First-principles data

Calculations on MoNbTi2O8 in C2/m (at 8 gigapascals) with SevenNet-l3i5 (machine-learned potential) yield a cell volume per atom of 11.2 Å^3/atom.
Calculations on anti-CdI2-type silver oxide ((0001) in-plane biaxial strain of +4.5%) with LAK yield a cell volume per atom of 16.1 Å^3/atom. As measured, unstrained Ag2O (Pn-3m) has a volume of 17.50 Å³/atom (diffraction).
Calculations on magnesium ditelluride in P63/mmc with GGA-PBEsol yield a cell volume per atom of 32.3 Å^3/atom. In experiments on MgTe2 (Pa-3), the volume is 28.89 Å³/atom (diffraction).
With GGA-PBEsol, we obtain for β-silver orthovanadate (at 4 gigapascals) a cell volume per atom of 14.2 Å^3/atom. When Ag3VO4 (C2/c) at ambient pressure is measured, the volume is 14.55 Å³/atom (153 K, diffraction).
Calculations on NiFe in R-3m with GGA-PBE yield a cell volume per atom of 11.3 Å^3/atom. As measured, NiFe (P4/mmm) has a volume of 11.49 Å³/atom (diffraction).
With MACE-MPA-0 (machine-learned potential), we obtain for Sr2TiPbO6 in Fm-3m a cell volume per atom of 13.9 Å^3/atom.
Calculations on TaNbVC2 in R3m (+1.5% uniaxial strain along [0001]) with GGA-PBE yield a cell volume per atom of 12.1 Å^3/atom.
With SevenNet-l3i5 (machine-learned potential), we obtain for Ga3Al3AsP5 in P1 (at 2 GPa) a cell volume per atom of 20.7 Å^3/atom.
With PET-MAD-S 1.6 (machine-learned potential), we obtain for PbSnS2 in R-3m a cell volume per atom of 25.8 Å^3/atom.
Calculations on ordered Sc0.5In0.25Al0.25N in P2/m ((010) in-plane biaxial strain of -2%) with PET-OMAD-S (machine-learned potential) yield a cell volume per atom of 10.5 Å^3/atom.
With MACE-MPA-0+D3(BJ) (machine-learned potential), we obtain for tetragonal perovskite barium titanate ((110) in-plane biaxial strain of +1%) a cell volume per atom of 13.2 Å^3/atom. Experiment gives unstrained BaTiO3 (P4mm) a volume of 12.85 Å³/atom (diffraction).
Calculations on Hf3Cr3C4 in P3m1 with MACE-MPA-0 (machine-learned potential) yield a cell volume per atom of 12.4 Å^3/atom.
Calculations on ScBSb2 in P3m1 with r²SCAN yield a cell volume per atom of 23.1 Å^3/atom.
With rVV10, we obtain for Sc2Se2Te in R-3m a cell volume per atom of 26.9 Å^3/atom.
Calculations on aluminum niobate in Pbcn with GGA-PBEsol yield a cell volume per atom of 10.0 Å^3/atom.
Calculations on ScGe2SbTe5 in P3m1 with LDA yield a cell volume per atom of 27.8 Å^3/atom.
Calculations on Sn5C3 in Pm (at 3 GPa) with r²SCAN yield a cell volume per atom of 18.6 Å^3/atom.
With r²SCAN, we obtain for Nb3WO8 in Cmmm a cell volume per atom of 11.6 Å^3/atom.
Calculations on ordered Cs0.5K0.5YCdN2 in I-42m ((001) in-plane biaxial strain of -1.6%) with PET-MAD-S 1.6 (machine-learned potential) yield a cell volume per atom of 23.3 Å^3/atom.
With SevenNet-l3i5+D3(BJ) (machine-learned potential), we obtain for LuScTaNbO8 in P2 ((010) in-plane biaxial strain of +3%) a cell volume per atom of 12.5 Å^3/atom.
Calculations on 4H-silicon carbide ((0001) in-plane biaxial strain of -1.5%) with PET-OMAD-S+D3(BJ) (machine-learned potential) yield a cell volume per atom of 9.9 Å^3/atom. As measured, unstrained SiC (R3m) has a volume of 10.35 Å³/atom (diffraction).
With GGA-PBEsol, we obtain for Ca3MgF8 in Cmmm ((010) in-plane biaxial strain of -3%) a cell volume per atom of 12.0 Å^3/atom.
With GGA-PBEsol, we obtain for MnP-type PtGe in Pnma (+1% biaxial strain in the (001) plane) a cell volume per atom of 16.3 Å^3/atom. When unstrained PtGe (Pnma) is measured, the volume is 16.08 Å³/atom (diffraction).
Calculations on TaTeF2 in P4/mmm with GGA-PBEsol yield a cell volume per atom of 21.9 Å^3/atom.
With LDA, we obtain for graphite (C) in P63/mmc (+2% biaxial strain in the (0001) plane) a cell volume per atom of 8.8 Å^3/atom. In experiments on unstrained C (P63/mmc), the volume is 8.82 Å³/atom (diffraction).
With GGA-PBEsol, we obtain for Mo2IrCo in P3m1 ((0001) in-plane biaxial strain of -0.5%) a cell volume per atom of 13.8 Å^3/atom.
Calculations on PbCdSSe in P-6m2 with LDA yield a cell volume per atom of 30.5 Å^3/atom.
Calculations on HfCr3N4 in Pm-3m with MACE-MPA-0 (machine-learned potential) (remark: not the ground state) yield a cell volume per atom of 9.7 Å^3/atom.
With GGA-PBE, we obtain for TaW in Cmmm a cell volume per atom of 17.0 Å^3/atom.
With GGA-PBE, we obtain for calcite-type scandium borate in R-3c a cell volume per atom of 10.3 Å^3/atom. In the lab, it shows a volume of 9.93 Å³/atom (diffraction).
With GGA-PBE, we obtain for CaMg2Sb2 in P-3m1 (uniaxial strain ε = -1.2% along [1-100]) a cell volume per atom of 28.7 Å^3/atom. In experiments on unstrained CaMg2Sb2 (P-3m1), the volume is 28.51 Å³/atom (diffraction).
Calculations on Hf5NbN6 in C2/m (uniaxial strain ε = -2% along [100]) with GGA-PBEsol yield a cell volume per atom of 11.1 Å^3/atom.